Simulation summary

MnAs (P63/mmc), started as wurtzite by DFT (LDA) (remark: not the ground state) => cell volume per atom 17.3 A^3/atom [measured: MnAs (Pnma): volume = 16.73 Å³/atom (diffraction)]
InGaAlAs3 (Cm) by PET-OMat-S+D3(BJ) (machine-learned potential) => cell volume per atom 24.6 A^3/atom
ordered Hf0.25Zr0.75O2 (Pmm2) by DFT-PBE => cell volume per atom 11.5 A^3/atom
Cu3As (P6_3/mmc) by PET-OMAD-S (machine-learned potential) => cell volume per atom 13.5 A^3/atom [measured: Cu3As (P-3c1): volume = 13.48 Å³/atom (diffraction)]